A neutral Rh-site vacancy in Rh-Pt compound Rh₂Pt₇ in P3̄1m (27-site supercell) was studied in DFT-PBEsol, where its density of states within about 0.4 eV of the Fermi level equals 1.507 states/eV per atom.
Within DFT (LDA), the (010) surface of TiAl2 in Pmmn (9.4 Å film) is found to have a work function of 4.0 eV.
Within DFT (LDA), Cd replacing Al in calcium aluminum oxide Ca₂AlO₄ in I4/mmm (substitution level 1/5) is found to have a density of states within about 0.4 eV of the Fermi level of 0.565 states/eV per atom.
Br replacing Se in Sb₄S₂SeTe₃ in P1 (substitution level 1/4) was studied in r2SCAN+D3(BJ), where its theoretical widest gap near the Fermi level equals 0.676 eV and its theoretical gap between filled and empty levels equals 0.000 eV.
Within HSE12, the magnesium telluride MgTe in Fm3̄m is found to have a theoretical band gap of 1.3 eV. In experiments on MgTe (F-43m), the band gap is 3.67 eV (2 K).
Within DFT (r2SCAN), a (110) slab of Sc-Ru-Ag compound Sc₄RuAg₃ in P4/mmm (film thickness 6.9 Å) is found to have a work function of 3.7 eV.
A sheet of Zr₂SSeTe₂ in Pm (2 ML) was studied in DFT (LDA), where its density of states within about 0.2 eV of the Fermi level equals 0.196 states/eV per atom.
A neutral Se-site vacancy (next to 3 Sn) in a sheet of tantalum tin selenide TaSn₂Se₆ (27-site supercell) was studied in hybrid DFT (HSE06), where its density of states within about 0.4 eV of the Fermi level equals 0.151 states/eV per atom.
Within hybrid DFT (HSE06), Mg substituting for Si in α-quartz SiO2 in P3221 (1 in 9) is found to have a mean distance from the doped site to its 4 nearest neighbours of 1.911 Å and a change in volume per atom of 7.388 %.
Within DFT-PBEsol, Br replacing O (site 1 of 3) in silver bismuth oxide Ag₂BiO₃ in Pnn2 (substitution level 1/12) is found to have a net spin moment of the cell of 0.921 μB and a largest spin moment on one atom of 0.129 μB.
Within DFT-PBEsol, GaAl₂PSb₂ in Cm is found to have a theoretical band gap of 0.7 eV.
A (100) slab of Ru-Cu-Al compound Ru₂CuAl₃ in Pmma (film thickness 10.4 Å) was studied in HSE12s, where its work function equals 4.8 eV.
Within DFT-PBEsol, a (100) slab of calcium manganese antimonide CaMnSb₂ in P4/nmm (film thickness 10.7 Å) (remark: not the ground state) is found to have a mean distance to the nearest neighbour of 2.792 Å, a distance between the film's outermost nuclei of 8.801 Å and a shortest distance between two atoms of 2.472 Å.
Within DFT (r2SCAN), Pt replacing Pd (site 3 of 3) in Sr₂Pd₄Ge₃Si in P4̄m2 (substitution level 1/16) is found to have a density of states within about 0.4 eV of the Fermi level of 0.477 states/eV per atom.
A (101) slab of Co-Ni-Cu compound CoNi₄Cu in P4/mmm (film thickness 7.2 Å) was studied in DFT (r2SCAN), where its net moment equals 0.8 μB/atom.
A (001) film of Y₅GeTe₄ (≈9 Å thick, Y → La substitution at the outermost Y sites) was studied in hybrid DFT (HSE06), where its density of states within about 0.2 eV of the Fermi level equals 0.367 states/eV per atom.